[PET-OMat-S+D3(BJ) (machine-learned potential)] ordered CdS0.5Se0.5 [Pmc21]: mean lattice thermal conductivity at 300 K = 6.280 W/(m K), mean lattice thermal conductivity at 300 K with a single isotope of each element = 6.460 W/(m K)
[HSE] sodium platinum selenide NaPt2Se3 [R-3m]: calculated smallest direct gap = 1.472 eV, hole mass (harmonic mean over directions) = 0.677 m_e, shear modulus (Hill average) = 14.41 GPa, Young's modulus (Hill average) = 37.89 GPa, elastic constant C11 = 95.02 GPa, elastic constant C12 = 31.42 GPa
[LDA] Zr3TaC2N2 [R-3m], +3% biaxial strain in the (0001) plane: density of states within about 0.2 eV of the Fermi level = 0.318 states/eV per atom
[rVV10] vanadium(III) oxide bromide [Pmmn]: density of states within about 0.4 eV of the Fermi level = 0.717 states/eV per atom, spin polarisation near the Fermi level = 99.96 %, highest zone-centre vibration of the computed cell = 558.2 cm⁻¹
[r2SCAN+rVV10] intermetallic Pt2CuAl2 [P3m1]: volume = 15 Å³ per atom
[PBEsol+DMFT] ordered Al0.5Ga0.5Co [Fm-3m]: largest lasting moment of a d shell in the paramagnet = 0.171 μB, largest instantaneous moment of a d shell = 1.343 μB, mass enhancement of the quasiparticles = 1.442
[r2SCAN+D3(BJ)] potassium gallium tin sulfide KGaSnS4 [I-4]: volume = 28 Å³ per atom
[LDA] ordered Hf0.25Zr0.75S0.75Se1.25 [P3m1] (remark: doubtful: it includes the strain energy of another functional's geometry): formation energy = -1.5 eV per atom
[SCAN+rVV10] chalcopyrite copper indium ditelluride, -3% uniaxial strain along [100]: energy relative to the unstrained cell = 3.213 meV/atom, uniaxial stress, positive in tension = -1.013 GPa
[r²SCAN] VNO [P21/c] (remark: doubtful: it includes the strain energy of another functional's geometry): formation energy = -1.5 eV per atom
[HSE] HfPt [P21/m]: formation energy = -1.3 eV per atom [measured: HfPt (Cmcm): formation enthalpy -226 kJ/mol (experimental value quoted from Gachon et al.)]
[HSE] intermetallic NbRu2Al [Fm-3m], +1% uniaxial strain along [111]: energy relative to the unstrained cell = 1.643 meV/atom, uniaxial stress, positive in tension = 3.626 GPa